DFT results

formula; space group; case; functional; result; experimental value
orthorhombic SrBi2S4; Pnma, No. 62; -; HSE06; magnetic moment 0.0 μB per atom; -
rhombohedral Rb2Sr3Si4Te4O24; R-3, No. 148; -; r2SCAN+rVV10; "shear modulus 59 GPa; Young's modulus 150 GPa"; -
LiCdScS3; R-3m; -; r2SCAN+rVV10; "shear modulus 11 GPa; Young's modulus 29 GPa"; -
orthorhombic LaHfTaO6; Pmc21, No. 26; -; r²SCAN; "density 8.19 g/cm³; cohesive energy 7.53 eV/atom"; -
hexagonal LaRu3Si2; P6/mmm, No. 191; -; r²SCAN; magnetic moment 0.0 μB per atom; -
Tl2Sr4O7; Cmcm; -; the study of doping limits (r2SCAN, against HSE06's band edges); "p-type doping limit above the valence-band top 2.03 eV; n-type doping limit below the conduction-band bottom 0.27 eV; lower doping limit 0.27 eV"; -
cubic Hf3NbFe4Sn4; P-43m, No. 215; -; r²SCAN; "largest atomic moment 2.06 μB; magnetisation 0.35 T; size of the spin polarisation at Fermi level 82 %; lead of parallel spins over the best other order 33 meV per magnetic atom"; -
tetragonal Mg4Zn5Ga4Sn2O18F2; I-4, No. 82; -; r²SCAN; volume 11 Å³ per atom; -
LaY8Al15N24; P1; no spin; r2SCANh; theoretical band gap 3.2 eV; -
tetragonal HfZrOs4Si2; P4/mmm, No. 123; -; r²SCAN; bulk modulus 267 GPa; -
orthorhombic NaPtRhO4; Pnma, No. 62; -; r²SCAN; volume 11 Å³ per atom; -
tetragonal Zr3Ir; P4/mmm, No. 123; -; r²SCAN; "shear modulus 47 GPa; Young's modulus 125 GPa"; -
Li4Ba3Si2N6; C2/m; -; DD-r2SCANH with spin-orbit coupling; excess of the least direct gap over the band gap by DD-r2SCANH 0.06 eV; -
BaHfSi3O9; P321; -; r²SCAN; theoretical band gap 5.3 eV; -
tetragonal NaBa2Sr2SiS4; I-4, No. 82; -; HSE06; "theoretical least direct gap 2.24 eV; theoretical band gap with spin-orbit coupling 2.17 eV"; -
cubic Nd2Mn2O7; Fd-3m, No. 227; (211) slab; r²SCAN; surface energy 1.5 J/m²; -
CsMnO4; Pnma; -; r2SCAN+rVV10; "density 3.84 g/cm³; energy above competing phases 12 meV/atom; cohesive energy 4.24 eV/atom"; density 3.507 g/cm³
hexagonal HfNbGe; P63/mmc, No. 194; -; r²SCAN; "shear modulus 25 GPa; Young's modulus 71 GPa"; -
monoclinic Mg13Al2O16; C2/m, No. 12; -; HSE06; theoretical band gap 5.8 eV; -
Ag13Sb12O37; R3; element: Ag, temperature: 600, vacancies: 0; PET-OMat corrected by r2SCAN, by classical dynamics; "log tracer diffusion coefficient of Ag (or its upper limit) at 600 K in the perfect crystal -5.30 log₁₀ of cm²/s; activation energy of Ag's diffusion in the perfect crystal, in dynamics under a potential corrected by DFT 0.12 eV"; -
Li2CuVS4; I-42m; -; HSE06; theoretical band gap 1.3 eV; -
trigonal TbCuAuAs2; P3m1, No. 156; (01-15) slab; r²SCAN; surface energy 0.5 J/m²; -
L12 ScGa3; Pm-3m; -; r²SCAN; volume 17 Å³ per atom; volume 17.17 Å³/atom (diffraction)
perovskite KZnF3; Pm-3m; -; PBEsol; density 4.03 g/cm³; density 4.02 g/cm³ (perovskite)